DFT results

Formula	Symmetry	Case	Method	Remark	Result	measured
HfSSe	C2/m	+3.6% shear strain between [010] and [100]	PET-OMat-S+D3(BJ) (machine-learned potential)	-	lowest optical phonon at the zone centre (negative if imaginary) 54.16 cm⁻¹	-
Ba2ZrPbO6	I4/m	-	LDA	-	calculated band gap 2.19 eV	-
PdNi3Ge4	Pm	at 1.5 GPa	PBE	-	density of states within about 0.2 eV of the Fermi level 0.338 states/eV per atom	-
ordered Sc0.75Al0.25N	Pm	-3% biaxial strain in the (010) plane	PBE	-	lattice constant a 4.388 Å; lattice constant b 3.714 Å; lattice constant c 6.133 Å; density 3.620 g/cm³; mean distance to the nearest neighbour 2.053 Å; shortest distance from Sc to its first shell of neighbours 2.057 Å	-
EuGa2P2	P2/m	-	PBE+U	-	lattice constant a 9.387 Å; lattice constant b 3.939 Å; lattice constant c 12.22 Å; β of the conventional cell 95.90 °	a = 9.282, b = 3.897, c = 12.078 Å (single crystal, 100 K, single-crystal X-ray diffraction, on the paper's own axes)
AuTlTe2	I-4m2	-2.25% biaxial strain in the (001) plane	r²SCAN	without LO-TO splitting	top optical phonon 130 cm⁻¹	-
Hf2ZrWC4	C2/m	-1% biaxial strain in the (100) plane	r²SCAN	-	longest distance from Zr to its first shell of neighbours 2.295 Å; strain normal to the (100) plane 0.606 %	-
GaTe	-	2D slab	PBEsol	-	hole mass (harmonic mean over directions) 0.335 m_e	-
Cu4GaTaO8	I-4m2	-	HSEsol	-	largest spin moment on one atom 0.729 μB	-
ordered LiTa0.5Nb0.5O3	R3	-2% biaxial strain in the (0001) plane	GLLB-SC	doubtful: differences from other cells or methods may come from unequal k-meshes, smearings or other settings	mean electron mass 1.58 electron masses	-
InAlNSb	R3m	-	PET-MAD-S 1.6 (machine-learned potential)	-	lowest optical phonon at the zone centre (negative if imaginary) 71.74 cm⁻¹	-
LaSc2N3	P-3m1	-	r²SCAN+rVV10+SOC	-	energy of formation -1.87 eV per atom	-
AgCuPdSb	F-43m	on the lattice of AgCuPdAl	PET-MAD-S 1.6 (machine-learned potential)	-	lowest optical phonon at the zone centre (negative if imaginary) 143.1 cm⁻¹	-
ordered TiTaSi1.5Ge0.5	Pmm2	-	MACE-MPA-0 (machine-learned potential)	-	shear modulus (Hill average) 65.95 GPa; Young's modulus (Hill average) 170.3 GPa	-
CuO	Fm-3m	on the lattice of NiO	PBE	doubtful	density of states within about 0.2 eV of the Fermi level 0.741 states/eV per atom; Young's modulus (Hill average) 112.0 GPa; elastic constant C11 240.8 GPa; elastic constant C12 181.0 GPa; Poisson's ratio (Hill average) 0.407; longitudinal speed of sound in a polycrystal 5.996 km/s	unstrained CuO (C2/c): Young's modulus = 125 GPa (polycrystal, measured elastic data extrapolated to full density), Poisson's ratio = 0.31 (polycrystal, measured elastic data extrapolated to full density)
Cd7SSe2Te4	Cm	-	PBEsol	doubtful: it includes the strain energy of another functional's geometry	energy of formation -0.43 eV per atom	-
IrCuAl2	P4/mmm	-	PBEsol	-	lattice constant a 2.965 Å; lattice constant c 5.979 Å; density 9.782 g/cm³; mean distance to the nearest neighbour 2.567 Å; shortest distance from Ir to its first shell of neighbours 2.591 Å; longest distance from Ir to its first shell of neighbours 2.591 Å	-
Co2PtSi6	P-3m1	-	MS2	-	density of states within about 0.2 eV of the Fermi level 0.249 states/eV per atom	-
CdSnSi2O6	C2/c	+1.2% biaxial strain in the (001) plane	SevenNet-l3i5 (machine-learned potential)	-	energy relative to the unstrained cell 1.718 meV/atom; mean in-plane stress, positive in tension 1.655 GPa	-
HgS	P6_3mc	-	PBE	-	volume 27.1 Å³ per atom	HgS (F-43m): volume = 25.05 Å³/atom (diffraction)
YSc2N3	P-3m1	-	HSE06	doubtful: the step to a band edge, which was taken from another method's bands, may not hold here	calculated band gap 0.91 eV	-
MoAl3	P4/mmm	on the lattice of CoAl3	LDA	-	calculated band gap 0.00 eV	unstrained MoAl3 (phase not stated): band gap = 0 eV (metallic, no gap)
TiSiO4	F-43m	-	PBE	doubtful: it includes the strain energy of another functional's geometry	energy of formation -2.85 eV per atom	-
SrCo2As2	I4/mmm	-	PBE	-	net moment 0.21 μB per atom	-